We ran MACE-MPA-0+D3(BJ) (machine-learned potential) on BiSbCl₃I₃ in #143 and found that its lowest optical-branch frequency at the BZ center (negative for an imaginary mode) is 40.72 cm-1.
We ran rev-vdW-DF2 on PtPdSe₂S₂ in #4 (+3% uniaxial strain along [100]) and found that its ΔE vs. the undeformed cell is 8.045 meV/atom and its uniaxial tensile stress (negative in compression) is 4.002 GPa.
When europium cobalt oxide (Eu₃CoO₄) in #221 is calculated with PBEsol+U, the net spin moment is 2.83 μB per atom.
When NbW3Se8 in Pmm2 (-1% uniaxial strain along [100]) is calculated with r²SCAN+D3(BJ), the unit cell dimension a is 3.306 Å, the b-axis lattice constant is 12.96 Å, the unit-cell edge length c is 5.799 Å, the mass per unit volume is 8.533 g/cm³, the mean nearest-neighbour distance is 2.534 Å and the shortest Se–neighbor distance in the first coordination shell is 2.525 Å.
When lithium tantalum niobium oxide (Li₂TaNbO₆) in #146 (+1.5% shear strain between [11-20] and [0001]) is calculated with DFT (PBE), the mean nearest-neighbour distance is 1.935 Å, the shortest Ta–neighbor distance in the first coordination shell is 1.904 Å and the longest Ta–X distance (X = first-shell neighbor) is 2.140 Å.
As measured, CuCr4FeS8 (F-43m) has a volume of 17.36 Å³/atom (diffraction). When thiospinel CuCr₄FeS₈ is calculated with SevenNet-l3i5 (machine-learned potential), the volume is 16.8 Å³ per atom.
When Cs2O in Pnma is calculated with DFT-LDA (remark: doubtful: it includes the strain energy of another functional's geometry), the energy relative to the R3̄m phase is 57.07 meV/atom.
We ran DFT (PBE) on low cristobalite (SiO₂) (-1% uniaxial strain along [110]) and found that its harmonic average of the effective mass of holes over crystal directions is 1.977 mₑ.
When MnFeGa4O8 in F-43m is calculated with DFT (PBEsol) (remark: not the ground state), the ΔHf is -1.73 eV atom⁻¹.
When Sc4GeAlC2 in P-6m2 is calculated with DFT (PBE), the unit cell dimension a is 3.303 Å, the unit-cell edge length c is 14.56 Å, the mass per unit volume is 3.663 g/cm³, the mean nearest-neighbour distance is 2.472 Å, the shortest Sc–neighbor distance in the first coordination shell is 2.273 Å and the longest Sc–X distance (X = first-shell neighbor) is 2.273 Å.
When titanium niobium vanadium silicide (TiNbVSi₆) in #3 is calculated with SevenNet-l3i5 (machine-learned potential), the ΔHf is -0.52 eV atom⁻¹.
We ran DFT (PBEsol) on Ba2NiWO6 in Fm-3m (remark: doubtful) and found that its electron effective mass m* is 0.68 mₑ.
When lead zinc telluride (PbZnTe₂) in #166 is calculated with PET-OMat-S (machine-learned potential), the ΔHf is -0.28 eV atom⁻¹.
Measurements on InN (P63mc) find a bulk modulus of 139 GPa (wurtzite, from measured elastic constants). When wurtzite InN is calculated with PBE+D3(BJ), the bulk elastic modulus is 124 GPa.
As measured, unstrained BPO4 (I-4) has a density of 2.81 g/cm³. As measured, unstrained BPO4 (high-cristobalite type, I-4) has a = 4.334 Å. We ran DFT (PBE) on cristobalite-type BPO₄ in #82 (-1% uniaxial strain along [110]) and found that its unit cell dimension a is 4.415 Å, its unit-cell edge length c is 6.732 Å, its mass per unit volume is 2.678 g/cm³, its mean nearest-neighbour distance is 1.484 Å, its shortest O–neighbor distance in the first coordination shell is 1.473 Å and its longest O–X distance (X = first-shell neighbor) is 1.543 Å.
Experiment gives InAs (F-43m) a Young's modulus of 74 GPa. Experiment gives InAs (zincblende, F-43m) a shear modulus of 31.4 GPa (isotropic polycrystal average). When 2H-InAs is calculated with WC, the shear modulus (VRH average) is 25.59 GPa, the Hill Young's modulus EH is 66.74 GPa, the second-order elastic constant C11 is 93.68 GPa, the second-order elastic constant C12 is 43.13 GPa, the second-order elastic constant C13 is 31.79 GPa and the second-order elastic constant C33 is 110.1 GPa.
When ordered In₀.₅Ga₀.₅Se in #187 is calculated with PBE+D3(BJ), the unit cell dimension a is 3.896 Å, the unit-cell edge length c is 16.39 Å, the mass per unit volume is 5.280 g/cm³ and the mean nearest-neighbour distance is 2.556 Å.
We ran PET-OMat-S (machine-learned potential) on ordered Ge₀.₇₅Si₀.₂₅ in #160 (-0.75% biaxial strain in the (0001) plane) and found that its lowest optical-branch frequency at the BZ center (negative for an imaginary mode) is 66.85 cm-1.
We ran DFT (PBEsol) on TiHfCN in #123 (+0.8% uniaxial strain along [001]) and found that its density of states N(E) averaged over approximately EF ± 0.2 eV is 0.304 states/eV per atom, its mean magnitude of the group velocity on the Fermi surface is 6.484 10⁵ m/s, its ΔE vs. the undeformed cell is 1.292 meV/atom and its uniaxial tensile stress (negative in compression) is 4.543 GPa.
We ran DFT (PBEsol) on In2GaAl3N6 in Cm (-0.75% biaxial strain in the (001) plane) and found that its harmonic average of the effective mass of holes over crystal directions is 1.302 mₑ, its ΔE vs. the undeformed cell is 1.405 meV/atom and its average of the two in-plane principal stresses (tension taken as positive) is -2.372 GPa.
When MoNi3 in Pmmn is calculated with revTPSS (remark: doubtful: it includes the strain energy of another functional's geometry), the ΔHf is -0.10 eV atom⁻¹.
When HfGeSi₄N₈ in #82 is calculated with PET-MAD-S 1.6 (machine-learned potential), the volume is 10.7 Å³ per atom.
When a two-dimensional crystal of cadmium fluoride (CdF₂) (+1.6% uniaxial strain along a shortest lattice vector) is calculated with RPBE (remark: without LO-TO splitting), the ω_max(Γ) is 312 cm-1.
When hexagonal MoSi₂ (+3% biaxial strain in the (0001) plane) is calculated with DFT (PBEsol) (remark: doubtful: the gap is so narrow that the bands may be crossed or inverted), the calculated bandgap is 0.08 eV.